crystal  space group  experiment  method  remark  result
Ta13W6Pb  I4/mmm  -  PBEsol  -  heat of formation -0.03 eV atom⁻¹
MgSiAs2  Pna21, no. 33  -  derived from a search for surface states (r2SCAN)  may differ on a face or cut of like energy  semi-local surface gap normalised to the bulk value, E_g,surf/E_g,bulk 84 %
BaPd2GeSi  Cc, no. 9  -  r2SCAN  -  cell volume per atom 22.4 A^3/atom
TbMg3  Fm-3m, no. 225  volume 24.27 Å³/atom (diffraction)  r2SCAN  -  cell volume per atom 24.4 A^3/atom
KYHf2Te2O12  P-3, no. 147  -  r2SCAN  -  modulus of elasticity in shear 37 GPa; Young's modulus 94 GPa
Sc2WN4  Pnma  -  HSEsol  -  theoretical smallest valence-to-conduction band separation at the same k-point 3.13 eV; theoretical fundamental gap including spin–orbit effects 3.09 eV; crystal density 6.15 g/cm³; energy above the convex hull of competing phases 60 meV per atom
CaTa2O6  P42/mnm, no. 136  -  r2SCAN  -  total magnetic moment per atom 0.00 μB per atom
Pd2CuHg2  I4/mmm, no. 139  -  r2SCAN  -  crystal density 13.26 g/cm³; energy above the convex hull of competing phases 72 meV per atom; cohesion energy 2.71 eV atom⁻¹; electronic DOS g(E_F) 0.32 per eV per atom